formula, method, volume per atom [A^3/atom], measured
CrB-type NiB, SevenNet-l3i5 (machine-learned potential), 8, volume 8.02 Å³/atom (diffraction)